Calculated properties

## rhombohedral Mg$_{3}$In$_{2}$S$_{6}$ in R3
r2SCAN+rVV10 results
remark: without LO-TO splitting
highest-frequency Γ mode without LO–TO splitting: 401 cm^-1

## Rb2O2 in Immm
r²SCAN results
remark: without LO-TO splitting
highest-frequency Γ mode without LO–TO splitting: 828 cm^-1
lab value: highest zone-centre phonon = 782 cm⁻¹ (powder, Raman)

## SiO2 in P6222
r²SCAN results
remark: has imaginary modes; without LO-TO splitting
highest-frequency Γ mode without LO–TO splitting: 1206 cm^-1
lab value: SiO2 (rutile (stishovite), P42/mnm): highest zone-centre phonon = 967 cm⁻¹ (Raman scattering)

## CuPN2 in I-42d
r²SCAN results
remark: without LO-TO splitting
highest-frequency Γ mode without LO–TO splitting: 1016 cm^-1